DFT results

Q: What does HSEsol give for the chalcopyrite SnZnSb2(110) surface (6.6 Å slab)?
A: The CBM depth below vacuum is 4.82 eV.

Task: estimate the LDA result for L10-ordered GaMn.
Answer: theoretical Eg 0.00 eV

Task: estimate the RPBE result for monoclinic ordered GaP0.8Sb0.1As0.1 (Pm, No. 6) (remark: doubtful: it includes the strain energy of another functional's geometry).
Answer: mixing enthalpy with respect to R3m Ga5P4As and R3m Ga5P4Sb 1.566 meV/atom

Q: What does MACE-MPA-0 (machine-learned potential) give for orthorhombic ordered Zn0.25Cd0.75S0.25Se0.25Te0.5 (Pmm2, No. 25)?
A: The transverse wave speed cT in a polycrystalline solid is 1.723 km/s and the Debye temperature (elastic) is 184.3 K.

Task: estimate the r²SCAN result for a Sb dopant on a Si site in monoclinic Al2GeSiO7 (Cm, No. 8) (1/4 substitution).
Answer: ΔE_sub 7.39 eV

Q: What does r²SCAN+D3(BJ) give for a sheet of PbHgSe2 (R3m) (1 layer) (remark: doubtful)?
A: The valence band maximum below the vacuum level is 6.00 eV.

Q: What does GGA-PBEsol give for the (10-10) surface of wurtzite AlN (P63mc) (13.5 Å film)?
A: The theoretical min. direct gap is 2.765 eV.
In the lab, bulk AlN (adamantine, P63mc) shows a band gap of 6.2 eV (300 K).

Task: estimate the PBE+D3(BJ) result for the rhombohedral GaInNAs(11-20) surface (R3m, No. 160) (5.6 Å slab).
Answer: CBM depth below vacuum 4.52 eV

Task: estimate the GGA-PBEsol result for a (100) film of RuCoGeSi (about 14 Å thick (on the ordered crystal's own axes), with Pb for the outermost Ge).
Answer: density of states within about 0.2 eV of the Fermi energy 0.596 states/eV per atom, DOS spin polarization near EF -6.89 % and highest spin moment of any atom 0.597 μ_B

Q: What does LDA give for the (100) surface of C49 TiSi2 (Cmcm) (3.5 Å film)?
A: The workfunction is 4.57 eV.
Experiment gives TiSi2 (Fddd) a work function of 3.95 eV.

Q: What does GGA-PBEsol give for SrZnO2 (Pnma)?
A: The a-axis lattice constant is 5.794 Å, the unit-cell edge length b is 3.317 Å, the unit cell dimension c is 11.25 Å, the theoretical density is 5.686 g/cm^3, the avg. NN distance rNN is 2.104 Å and the minimum nearest-neighbour distance is 1.944 Å.
When SrZnO2 (Pnma) is measured, a = 5.84, b = 3.35, c = 11.37 Å (diffraction, on the paper's own axes).

Q: What does r²SCAN+D3(BJ) give for a two-dimensional structure of 2H-WSSe (P63mc, No. 186) (number of layers: 1)?
A: The cleavage energy is 0.48 J m⁻².

Task: estimate the HSE result for a (110) slab of sphalerite (ZnS) (15.2 Å slab).
Answer: theoretical min. direct gap 3.603 eV
In the lab, bulk ZnS (β, F-43m) shows a band gap of 3.6 eV (0 K).

Task: estimate the PBE+D3(BJ) result for orthorhombic ordered W0.5Mo0.5Se1.5Te0.5 (Pmn21, No. 31).
Answer: V/N 20.9 Å3/atom

Q: What does PBE+D3(BJ) give for a neutral Ta vacancy in 2H-TaS2 (24-atom supercell, S-rich conditions)?
A: The E_form is 2.17 eV.

Q: What does r²SCAN+D3(BJ) give for W2MoS6 (Cm)?
A: The formation energy is -1.01 eV/atom.